DFT results

| formula | space group | system | method | remark | result | experimental value |
|---|---|---|---|---|---|---|
| ilmenite-type ZnSiO3 | R-3 | - | HSE06 hybrid DFT | - | computed band gap 5.93 eV | - |
| ScBr2I | P63/mmc | - | HSE06 hybrid DFT | - | computed band gap 0.00 eV | - |
| rhombohedral tungsten disulfide | - | -1.6% uniaxial strain along [1-100] | GFN1-xTB (tight binding) | doubtful: it relaxed to a cell whose proportions differ from the given one's by over 8% | volume 16.8 Å³ per atom | unstrained WS2 (R3m): volume 17.74 Å³/atom (diffraction) |
| Ag3TiF7 | R3m | - | GGA-PBEsol | - | static dielectric constant 11.0 | - |
| LaCuAu2 | I4/mmm | - | PET-OMat-S (machine-learned potential) | doubtful: the cell is unstable against strain in DFT | elastic constant C11 21.30 GPa; elastic constant C12 137.8 GPa; elastic constant C13 76.83 GPa; elastic constant C33 82.70 GPa; elastic constant C44 -59.31 GPa | - |
| Ti3Mo3PtAl | R3 | - | PET-MAD-S 1.6 (machine-learned potential) | - | formation energy -0.43 eV per atom | - |
| Ba2SSe | P4/mmm | - | GGA-PBEsol | - | computed band gap 1.91 eV | - |
| Hf2S | P63/mmc | -2.4% biaxial strain in the (10-10) plane | rSCAN | - | density of states within about 0.2 eV of the Fermi level 0.340 states/eV per atom | - |
| Fr2LuAgI3Br3 | Fmm2 | - | GGA-PBEsol | - | mean electron effective mass 0.23 electron masses | - |
| HfMoN2 | Pmma | - | DFT-LDA | - | density of states within about 0.2 eV of the Fermi level 0.313 states/eV per atom | - |
| AlMoSiN | P63mc | - | SCAN+rVV10 | - | computed band gap 0.00 eV | - |
| BaLa2ZnSe5 | I4/mcm | on the lattice of BaLa2ZnS5 | r2SCAN meta-GGA | - | mean distance to the nearest neighbour 2.644 Å; mean distance from the Se site to its first shell of neighbours 2.683 Å | - |
| Mg2GaPN4 | Pmn21 | -1.6% biaxial strain in the (001) plane | HSE06 hybrid DFT | - | computed band gap 4.26 eV | - |
| Ti2Ni2Pd | C2/m | - | GGA-PBEsol | - | formation energy -0.44 eV per atom | - |
| V2Ni | P-3m1 | - | GGA-PBEsol | without LO-TO splitting | highest zone-center phonon frequency 287 cm⁻¹ | - |
| hexagonal gallium nitride | - | - | r2SCAN meta-GGA | - | lattice constant a 3.189 Å; lattice constant c 5.194 Å; density 6.079 g/cm³; mean distance to the nearest neighbour 1.949 Å; mean distance from Ga to its 4 nearest neighbours 1.951 Å | a = 3.189, c = 5.184 Å (α), density 6.15 g/cm³ (wurtzite, 300 K) |
| Ba2Ga2TaNbO10 | P-1 | -1.2% biaxial strain in the (001) plane | DD-r²SCANH+SOC | - | computed smallest direct gap 5.775 eV | - |
| Fr2MgTe2 | Ibam | - | GGA-PBEsol | - | volume 45.2 Å³ per atom | - |
| Ag3TaSe4 | P-43m | - | optB88-vdW | - | formation energy -0.36 eV per atom | - |
| CdHg3ZnTe5 | Imm2 | at 2 GPa | HSE06 hybrid DFT | - | computed smallest direct gap 0.729 eV | - |
| Na2MgCl4 | Cmmm | - | BEEF-vdW | - | formation energy -2.00 eV per atom | - |
| Pb4ZnS4Se | R3m | - | MACE-MPA-0 (machine-learned potential) | without LO-TO splitting | highest zone-center phonon frequency 262 cm⁻¹ | - |
| Pb2SrS3 | P-3m1 | - | DFT-LDA | - | elastic Debye temperature 258.5 K | - |
| TlAuI2 | C2/m | -1% uniaxial strain along [001] | r2SCAN meta-GGA | - | computed smallest direct gap 2.527 eV | - |
| bismuth oxyselenide | I4/mmm | - | OFR2 | - | volume 18.3 Å³ per atom | volume 18.49 Å³/atom (diffraction) |
| MnFe2Co3 | P2/m | - | GGA-PBEsol | doubtful: the cells may be in different spin or electronic states, so their differences needn't come from the stated change; without LO-TO splitting | highest zone-center phonon frequency 299 cm⁻¹ | - |
| SrMgCu2Ga2 | P-3m1 | - | r²SCAN+SOC | - | volume 19.5 Å³ per atom | - |
| MgYScPd2 | I-4m2 | - | AM05 | - | density of states within about 0.2 eV of the Fermi level 0.830 states/eV per atom | - |
| Hf3RuN4 | Cmmm | - | MACE-MPA-0 (machine-learned potential) | - | bulk modulus 202 GPa | - |
| rutile GeO2 | P42/mnm | - | GGA-PBEsol | - | formation energy -1.79 eV per atom | formation enthalpy -580 kJ/mol (tetragonal, 298 K) |
| PtZnIn2 | P63/mmc | - | GGA-PBEsol | without LO-TO splitting | highest zone-center phonon frequency 176 cm⁻¹ | - |
| SnGe4Se4Te | R3m | -0.75% biaxial strain in the (0001) plane | GGA-PBEsol | - | lowest optical phonon at the zone centre (negative if imaginary) 43.20 cm⁻¹ | - |